Simulation summary

At the DFT-PBE level, CaF2-type CoSi2 (ε_biax = -1.2% in the (001) plane) shows a volume of 13 Å³/atom. Measurements on unstrained CoSi2 (Fm-3m) find a volume of 12.87 Å³/atom (diffraction). At the CHGNet 0.3.0 (machine-learned potential) level, rhombohedral NiMgTi2O6 (#146) shows a shear modulus (Hill average) of 57.79 GPa, a Young's modulus (Hill average) of 152.9 GPa, an elastic constant C11 of 248.5 GPa, an elastic constant C12 of 124.1 GPa, an elastic constant C13 of 93.75 GPa and an elastic constant C33 of 191.6 GPa. At the DFT-PBE level, a two-dimensional crystal of Mn2SbPSe6 shows a lattice constant a of 6.515 Å, a mean distance to the nearest neighbour of 2.439 Å and a height between the outermost atoms of 3.559 Å. According to DFT-PBEsol, zinc-blende MgSe has a density of 3.271 g/cm³, a mean distance to the nearest neighbour of 2.573 Å, a lattice constant a of 5.941 Å and a mean distance from the Mg site to its 4 nearest neighbours of 2.573 Å. As measured, MgSe (rock salt, Fm-3m) has a density of 4.21 g/cm³. At the PET-OMAD-S (machine-learned potential) level, MgZnSeTe (R3m) shows a volume of 22 Å³/atom. According to DFT-PBEsol, langasite-type Sr3Ga3Si2TaO14 has an energy of formation of -2.7 eV/atom. According to PET-OMat-S (machine-learned potential), a two-dimensional crystal of SnSe2 (uniaxial strain εyy = +2.4%, y in-plane and ⊥ shortest lattice vector) (remark: without LO-TO splitting) has a top optical phonon of 246 cm-1. According to DFT-PBEsol, PtBi2 (P31m) has a density of states within about 0.2 eV of the Fermi level of 0.420 states/eV per atom. At the DFT-PBEsol level, rhombohedral Zr3N2 (#167) (ε_biax = -0.5% in the (10-10) plane) shows a density of states within about 0.2 eV of the Fermi level of 0.408 states/eV per atom, an energy relative to the unstrained cell of 1.033 meV/atom and a mean in-plane stress, positive in tension of -2.134 GPa. According to DFT-PBEsol, orthorhombic ordered In0.875Ga0.125As (#25) has a volume of 28 Å³/atom. According to DFT (r2SCAN), orthorhombic IrSn4 (#68) (+1.5% biaxial strain parallel to (001), zero out-of-plane strain) has a mean distance to the nearest neighbour of 2.779 Å, a shortest distance from Ir to its first shell of neighbours of 2.779 Å and a longest distance from Ir to its first shell of neighbours of 2.784 Å. According to DFT-PBE, orthorhombic CoNiB (#46) (ε_biax = -0.5% in the (001) plane) has a volume of 9 Å³/atom. At the DFT-PBE level, tetragonal Ba3ZnP2S (#123) (at 1 GPa) shows a volume of 33 Å³/atom. At the PBE+U level, Ca4Cr2O7 (Cmce) shows a largest spin moment on one atom of 2.900 μB. At the DFT-PBE level, triclinic ordered In0.6Ga0.2Al0.2Sb (#1) (P1-ordered, unlike-pair fraction 40%) shows a theoretical band gap of 0.0 eV. At the RPBE level, rhombohedral ordered NiGe0.25Si0.75 (#146) shows an energy of formation of -0.3 eV/atom.